Computed values

Fe6Co in C2/m, #12 (-0.5% [001] uniaxial strain) was studied in PBE, where its average volume per atom equals 11.5 A^3/atom.

Within vdW-DF-cx, WN in F-43m is found to have an electronic density of states near the Fermi level (within about 0.2 eV) of 0.927 states/eV per atom and an energy relative to wurtzite of 317.0 meV atom⁻¹.

Within LDA, Sc2SrSnO6 in R3, #146 (remark: doubtful: it includes the strain energy of another functional's geometry) is found to have a formation energy from the elements of -3.26 eV per atom.

ordered Hf0.2Zr0.8O2 in I4/mmm, #139 was studied in PBEsol, where its average volume per atom equals 10.8 A^3/atom.

Within PBE, ordered Sn0.5Si0.5O2 in Cmmm, #65 (biaxial ε∥ = -1.5%, (001) plane) (remark: without LO-TO splitting) is found to have a highest Γ-point phonon frequency of 832 1/cm.

fluorite CdF2 in Fm-3m was studied in PBEsol, where its average volume per atom equals 13.1 A^3/atom. In experiments on it, the volume is 13.03 Å³/atom (diffraction).

Within PBEsol, CrWN2 in Pmm2, #25 is found to have an average volume per atom of 9.1 A^3/atom.

Within PET-OMAD-S (machine-learned potential), PbBi in C2/m (+0.5% uniaxial strain along [100]) (remark: doubtful: it relaxed to a cell whose proportions differ from the given one's by over 8%) is found to have an E(ε) − E(0) of 0.067 meV atom⁻¹ and a uniaxial stress (tension positive) of 0.128 GPa.

Within PBE+SOC, an ultrathin sheet of SnSb2Te4 is found to have an electron affinity of 4.34 eV.

ordered Ba0.5Sr0.5TeO3 in Pm, #6 (biaxial ε∥ = +2%, (001) plane) was studied in LDA, where its longest O bond length in the first coordination shell equals 1.908 Å and its out-of-plane strain normal to (001) equals -1.419 %.

3C-carborundum in F-43m, #216 (biaxial ε∥ = -0.5%, (001) plane) was studied in PW91, where its calculated bandgap energy equals 1.36 eV. Experimentally, unstrained SiC (3C, F-43m) has a band gap of 2.39 eV.

Within PBE, Mn2HgSi in P4/mmm, #123 (remark: without LO-TO splitting) is found to have a highest Γ-point phonon frequency of 340 1/cm.